With r²SCAN, we obtain for Sc2ZrAs2 [P4/mbm, no. 127] (remark: the magnetic order is undecided) a largest site-resolved magnetic moment of 0.19 Bohr magnetons, a saturation magnetisation μ_0M_s of 0.00 T, an absolute spin polarisation at the Fermi level of 0.0 % and a magnetic energy difference ΔE = E_other − EFM (lowest-energy other order) of -1 meV per magnetic atom.
In experiments on MnO2 (rutile, P42/mnm), the ordered moment is 2.34 μB (for Mn, neutron scattering). Calculations on manganese dioxide [P-3m1, no. 164] with GGA-PBE yield a largest site-resolved magnetic moment of 2.26 Bohr magnetons, a saturation magnetisation μ_0M_s of 0.00 T and a magnetic energy difference ΔE = E_other − EFM (lowest-energy other order) of -63 meV per magnetic atom.
With r2SCAN+U, we obtain for MnHf(BO3)2 [R-3] a largest site-resolved magnetic moment of 4.34 Bohr magnetons, a saturation magnetisation μ_0M_s of 0.00 T and a magnetic energy difference ΔE = E_other − EFM (lowest-energy other order) of -0.6 meV per magnetic atom.
Calculations on CsW8O24 [P-4m2, no. 115] with r²SCAN yield a largest site-resolved magnetic moment of 0.08 Bohr magnetons, a saturation magnetisation μ_0M_s of 0.02 T, an absolute spin polarisation at the Fermi level of 78 % and a magnetic energy difference ΔE = E_other − EFM (lowest-energy other order) of 6.3 meV per magnetic atom.
With HSE, we obtain for TaMoO4 [I41md] a largest site-resolved magnetic moment of 1.61 Bohr magnetons, a saturation magnetisation μ_0M_s of 0.00 T and a magnetic energy difference ΔE = E_other − EFM (lowest-energy other order) of -36 meV per magnetic atom.
With r2SCAN+U, we obtain for HgMoF6 [R-3] a largest site-resolved magnetic moment of 1.12 Bohr magnetons, a saturation magnetisation μ_0M_s of 0.00 T and a magnetic energy difference ΔE = E_other − EFM (lowest-energy other order) of -2 meV per magnetic atom.
Measurements on Ag2Ba2CoO2Se2 (I4/mmm) find an ordered moment of 3.97 μB (for Co, 5 K, powder neutron diffraction). With r²SCAN, we obtain for Ag2Ba2CoO2Se2 [I4/mmm] a largest site-resolved magnetic moment of 2.46 Bohr magnetons.
Calculations on KTcO(PO4) [Fdd2, no. 43] with r²SCAN yield a largest site-resolved magnetic moment of 1.11 Bohr magnetons, a saturation magnetisation μ_0M_s of 0.00 T and a magnetic energy difference ΔE = E_other − EFM (lowest-energy other order) of -283 meV per magnetic atom.